crystal & symmetry & system & method & result & experiment \\
\hline
orthorhombic As$_2$S$_3$ & Pnma & - & r2SCAN+D3(BJ) & volumetric mass density 3.734 g/cm³; ⟨d$_{NN}$⟩ 2.279 Å; a-axis lattice constant 11.18 Å; unit cell dimension b 3.533 Å; lattice parameter c 11.08 Å; mean first-shell distance at the As site 2.443 Å & As2S3 (phase not stated): density = 3.5 g/cm³ \\
tetragonal Mo$_5$V$_3$ & P4/mmm & 8 GPa & r2SCAN & a-axis lattice constant 3.052 Å; lattice parameter c 12.20 Å; volumetric mass density 9.247 g/cm³; ⟨d$_{NN}$⟩ 2.635 Å; shortest bond length from Mo to its first coordination sphere 2.628 Å; longest Mo–neighbour distance in the first coordination sphere 2.660 Å & - \\
lithium niobate-type TiMgO$_3$ & - & - & MACE-MPA-0 (machine-learned potential) & elastic tensor component C$_{44}$ 63.48 GPa; VRH Poisson's ratio 0.290; longitudinal acoustic velocity (polycrystalline average) 8.248 km/s; transverse sound velocity v$_t$ of the polycrystalline aggregate 4.487 km/s; Debye temperature Θ$_D$ from the average sound velocity 678.5 K & TiMgO3 (R-3): Debye temperature = 687 K (from elastic constants, from the density and sound velocities measured by Liebermann); TiMgO3 (ilmenite structure, R-3): longitudinal speed of sound = 8.38 km/s (polycrystal), transverse speed of sound = 4.49 km/s (polycrystal) \\
TiNbMoZn & P4mm & - & HSE06 & formation enthalpy -0.14 eV atom⁻¹ & - \\